Formula  Space group  System  Method  Remark  Result  measured
MgScCu2  No. 225  -  LDA  -  volume 15.0 Å³ per atom  -
TlScF6  R-3  at 5 GPa  LDA  -  theoretical smallest direct gap 3.760 eV  -
TaWS4  No. 187  -  r2SCAN+D3(BJ)  -  formation energy -1.12 eV per atom  -
Pt4Cu3  R3  -  PBEsol  without LO-TO splitting  highest zone-center phonon 205 cm⁻¹  -
CsTaO3 (caesium tantalate)  No. 65  -  PBEsol  -  volume 14.6 Å³ per atom  -
Hf2CrMn3  R-3m  -  PBEsol  -  bulk modulus 199 GPa  -
YSc5WO12  P1  +2% biaxial strain in the (001) plane  r2SCAN  -  static dielectric constant 33.2  -
TiZr2N3  No. 194  -  PBEsol  -  volume 13.0 Å³ per atom  -
Mg3ZnO4  P4/mmm  -  PBEsol  -  volume 9.4 Å³ per atom  -
LaCuO3  R-3c  +2.4% uniaxial strain along [0001]  r2SCAN+SOC  -  volume 11.6 Å³ per atom  unstrained LaCuO3 (R-3c): volume = 11.54 Å³/atom (diffraction)
LaTiCu2Ga  No. 119  -  PBEsol  -  lowest optical phonon at the zone centre (negative if imaginary) 110.3 cm⁻¹  -
Al2CoRh3Ni2  No. 69  -  r2SCAN  doubtful: the cell and its end members may not have kept one structure  energy of mixing from AlCo2Ni and AlRh2Ni in the P4/mmm structure -10.52 meV/atom  -
tetragonal platinum monosulfide  -  -0.8% biaxial strain in the (110) plane  r2SCAN  without LO-TO splitting  highest zone-center phonon 480 cm⁻¹  -
WCu2In  P4/mmm  -  PBEsol  without LO-TO splitting  highest zone-center phonon 210 cm⁻¹  -
La6As2SbBi3  No. 12  at 3 GPa  HSE06  -  density of states within about 0.4 eV of the Fermi level 0.115 states/eV per atom  -
TaAl  No. 63  -  PBEsol  -  lowest optical phonon at the zone centre (negative if imaginary) 56.94 cm⁻¹  -
Ge3Ga3Sb3SeS2  No. 157  -1% uniaxial strain along [11-20]  HSE06+D3(BJ)  without LO-TO splitting  highest zone-center phonon 315 cm⁻¹  -
ThSi2-type yttrium disilicide  No. 141  +3% uniaxial strain along [100], other dimensions held  r2SCAN  -  density of states within about 0.2 eV of the Fermi level 0.421 states/eV per atom; energy relative to the unstrained cell 6.343 meV/atom; uniaxial stress, positive in tension 3.149 GPa  -
Ca3GaN  No. 221  -  HSE06  -  theoretical band gap 0.00 eV  -
ordered AlP0.75Sb0.25  No. 38  -3.6% uniaxial strain along [100], other dimensions held  B3PW91  -  theoretical band gap 0.96 eV  -
Sr2PdCu  No. 160  -  MACE-MPA-0 (machine-learned potential)  -  lowest optical phonon at the zone centre (negative if imaginary) 70.72 cm⁻¹  -
KRb3Cl4F4  No. 38  -  r2SCAN  -  lowest optical phonon at the zone centre (negative if imaginary) 46.93 cm⁻¹  -
Li2H4O2BrI  No. 25  +1% uniaxial strain along [001]  r2SCAN  -  energy relative to the unstrained cell 0.140 meV/atom; uniaxial stress, positive in tension 0.313 GPa  -
SrYInSnO6  R3  -  r2SCAN  -  density 5.949 g/cm³; mean distance to the nearest neighbour 2.147 Å; lattice constant a 5.712 Å; lattice constant c 15.00 Å; mean distance from the Y site to its 6 nearest neighbours 2.272 Å  -